Calculated properties

* Sc2Hf3ZrN6 [C2/m]: r2SCAN meta-GGA volume-normalized absorption cross section of a small nanosphere in water (400–700 nm) 58 μm²/μm³, volume-normalized absorption cross section of a small nanosphere in water (700–1350 nm) 1.3 μm²/μm³
* CrHf3Te8 [R-3m, rhombohedral]: r2SCAN+rVV10 Bader volume averaged over Cr sites 12.4 Å3, Bader volume averaged over Hf sites 14.7 Å3, Bader volume averaged over Te sites 38.7 Å3
* Ti5Os4Be [P4/mmm]: r2SCAN meta-GGA free-carrier plasma energy without interband screening 2.70 eV, lowest of the three principal unscreened plasma energies 2.20 eV, lowest plasmon energy 14.67 eV, absorptance averaged over the solar spectrum in the opaque limit 46 %, visible light transmittance of a 10 nm film 11 %, spectral width of the hyperbolic regime 0.00 eV
* Cs2TlInCl4 [P2/m, monoclinic]: HSE06 hybrid DFT calculated lowest direct bandgap 3.76 eV, calculated band gap including spin-orbit coupling 3.48 eV, calculated smallest direct gap including spin–orbit coupling (SOC) 3.66 eV
* Li2SrPuBr8 [P-1, triclinic]: r2SCAN+rVV10 calculated energy gap 0.89 eV
* Pb4P6N12S [I-43m, cubic]: r2SCAN meta-GGA energy above hull (E_hull) 0.0 meV atom⁻¹, cohesive energy of the solid 4.39 eV atom⁻¹, theoretical density 5.78 g/cm³, heat of formation with spin-orbit effects included -0.343 eV atom⁻¹
* Bi6TiO8(PO4)2 [C2, monoclinic]: r2SCAN + spin-orbit coupling energy separation of the spin-split valence bands 7 meV, spin splitting ΔCB 0.00 meV
* RbAuGa2Br8 [P-3, trigonal]: r2SCAN+rVV10 effective mass of electrons 0.35 m_0
* CsPb3Cl7 [C2/m, monoclinic]: r2SCAN+rVV10 atomic volume 29.8 Å^3/atom
* Zr6Sn2C [Fm-3m, cubic]: r2SCAN meta-GGA bulk modulus B0 123 GPa
* CaPdPtAl2 [P4/nmm, tetragonal]: r2SCAN meta-GGA principal EFG component Vzz at the Ca site 1.24 ×10²¹ V/m², ηQ(Ca) 0.00, Ca NQCC (absolute value) 1.23 MHz, highest pure quadrupole resonance frequency of calcium 0.263 MHz, principal EFG component Vzz at the Pd site 7.64 ×10²¹ V/m², ηQ(Pd) 0.00
* BaPbCdBr6 [P-31c]: r2SCAN+rVV10 Bader volume averaged over Ba sites 29.1 Å3, Bader volume averaged over Pb sites 25.3 Å3, Bader volume averaged over Cd sites 17.0 Å3, Bader volume averaged over Br sites 41.3 Å3
* Tl2HgBr4 [C2/m]: r2SCAN+rVV10 shifted to the HSE06 gap refractive index at 589 nm for light polarized along a 2.28, n (E ∥ b, λ = 589 nm) 2.39, index of refraction at 589 nm for light polarized perpendicular to the ab-plane 2.49
* NbVO5 [Pnma]: r2SCAN meta-GGA b-axis hole effective mass 1.4 m_0, hole effective mass along [001] 2.9 m_0, hole effective mass along a 18 m_0
* Ni3Cu [Imm2, orthorhombic]: r2SCAN meta-GGA shear modulus G 78.2 GPa, modulus of elasticity in tension 208 GPa, Poisson ratio (ν) 0.33, theoretical density 9.27 g/cm³, bulk modulus B 203 GPa, universal anisotropy index A^U 0.35
* La2Co2Zn3 [C2/m, monoclinic]: r2SCAN meta-GGA elastic stiffness constant C44 35.0 GPa, elastic stiffness constant C55 26.0 GPa, elastic stiffness constant C66 12.1 GPa, elastic stiffness constant C15 0.5 GPa, elastic stiffness constant C25 -0.2 GPa, elastic stiffness constant C35 -1.4 GPa
* KNa4Cl5 [R-3m, rhombohedral]: HSE06 hybrid DFT calculated lowest direct bandgap 6.45 eV, calculated band gap including spin-orbit coupling 6.42 eV
* Ca2Cu2Al [C2/c]: r2SCAN meta-GGA elastic stiffness constant C11 84.5 GPa, elastic stiffness constant C12 26.8 GPa, elastic stiffness constant C13 48.9 GPa, elastic stiffness constant C22 83.5 GPa, elastic stiffness constant C23 40.4 GPa, elastic stiffness constant C33 80.3 GPa
* Ca2Ir4ZnGa3 [P-4m2, tetragonal]: r2SCAN meta-GGA shear modulus G 31.6 GPa, modulus of elasticity in tension 87.6 GPa, Poisson ratio (ν) 0.39, theoretical density 10.3 g/cm³, bulk modulus B 127 GPa, universal anisotropy index A^U 0.93
* TiTa2Cr [P4/mmm]: r2SCAN meta-GGA atomic volume 16.1 Å^3/atom
* Sr2Pd4Bi3 [Cmce, orthorhombic]: r2SCAN meta-GGA nearest-neighbour bond length d(Pd–Bi) 2.82 Å, nearest-neighbour bond length d(Sr–Pd) 3.07 Å
* Rb2ReBr2Cl4 [I4/mmm, tetragonal]: r2SCAN+rVV10 average spin moment per Re atom including induced moments 3 μB
* Li2ZnSnSe4 [Pc, monoclinic]: HSE06 hybrid DFT calculated energy gap 2.58 eV; vs experiment: band gap 2.0 eV (powder, diffuse reflectance)
* Ag3P2S8 [P-3m1, trigonal]: r2SCAN+rVV10 total magnetic moment per atom 0.22 μ_B/atom